{"formula": "CdY2Ag", "sg": "P4/mmm", "xc": "WC", "volume per atom [A^3/atom]": 23.9}
{"formula": "Nb2B", "sg": "#166", "xc": "HSE12s", "volume per atom [A^3/atom]": 14.1}
{"formula": "CsPbTlCl6", "sg": "P312", "case": "+1% biaxial strain in the (11-20) plane", "xc": "mBEEF", "volume per atom [A^3/atom]": 38.1}
{"formula": "hexagonal PtSn", "xc": "BLYP", "volume per atom [A^3/atom]": 22.5, "lab value": "volume = 19.81 Å³/atom (diffraction)"}
{"formula": "BaCaAg2As2", "sg": "#164", "case": "(11-20) biaxial strain, ε = -1%", "xc": "BEEF-vdW", "volume per atom [A^3/atom]": 25.6}
{"formula": "Y2AlSi2", "sg": "#71", "case": "(001) biaxial strain, ε = -1%", "xc": "LDA", "volume per atom [A^3/atom]": 19.0, "lab value": "unstrained Y2AlSi2 (Immm): volume = 20.17 Å³/atom (diffraction)"}
{"formula": "CaZnTe2", "sg": "#162", "xc": "r2SCAN", "volume per atom [A^3/atom]": 28.5}
{"formula": "SrPbCu2As2", "sg": "#164", "xc": "BEEF-vdW", "volume per atom [A^3/atom]": 22.9}
{"formula": "Ba3Lu2O7", "sg": "#139", "xc": "r2SCAN+SOC", "volume per atom [A^3/atom]": 16.6}
{"formula": "Al4AsSbBi2", "sg": "#10", "case": "under an applied pressure of 2 GPa", "xc": "PET-MAD-S 1.6 (machine-learned potential)", "volume per atom [A^3/atom]": 22.7}
{"formula": "Ti2MoNi", "sg": "P4/mmm", "xc": "HSE03+SOC", "volume per atom [A^3/atom]": 14.6}
{"formula": "ZrTaGa", "sg": "#129", "xc": "PBEsol", "volume per atom [A^3/atom]": 18.5}
{"formula": "La2Zn3InAl4", "sg": "#38", "xc": "LDA", "volume per atom [A^3/atom]": 19.7}
{"formula": "Ca2RuRhN2", "sg": "#47", "xc": "PET-MAD-S 1.6 (machine-learned potential)", "volume per atom [A^3/atom]": 15.7}
{"formula": "LaZrNi2Ge2", "sg": "#164", "xc": "MACE-MPA-0 (machine-learned potential)", "volume per atom [A^3/atom]": 18.7}
{"formula": "InCdBiBr4Cl2", "sg": "#5", "xc": "r2SCAN", "volume per atom [A^3/atom]": 34.8}
{"formula": "SnS", "sg": "Cmc21", "case": "at 1 GPa", "xc": "vdW-DF", "volume per atom [A^3/atom]": 27.7, "lab value": "SnS (Pnma) at ambient pressure: volume = 24.54 Å³/atom (diffraction)"}
{"formula": "ZrIn2Zn", "sg": "#139", "xc": "HSE06", "volume per atom [A^3/atom]": 20.7}
{"formula": "TiIrGe", "sg": "#187", "case": "under uniaxial strain of +0.75% in the [0001] direction", "xc": "r2SCAN", "volume per atom [A^3/atom]": 15.0}
{"formula": "FeC2N2S2", "sg": "#12", "xc": "r2SCAN+rVV10", "remark": "not the ground state", "volume per atom [A^3/atom]": 16.4, "lab value": "volume = 16.92 Å³/atom (10 K, diffraction)"}
{"formula": "bismuth niobate", "sg": "#15", "xc": "r2SCAN", "volume per atom [A^3/atom]": 13.2, "lab value": "BiNbO4 (P-1): volume = 13.55 Å³/atom (diffraction)"}
{"formula": "SnPb5Si2", "sg": "#82", "xc": "PET-OMAD-S (machine-learned potential)", "volume per atom [A^3/atom]": 34.4}
{"formula": "Na2InGaSe4", "sg": "I-4", "xc": "HSE06", "volume per atom [A^3/atom]": 28.8}
{"formula": "CsK2TlCl4", "sg": "P2/m", "case": "+0.8% biaxial strain in the (001) plane", "xc": "HISS", "volume per atom [A^3/atom]": 34.9}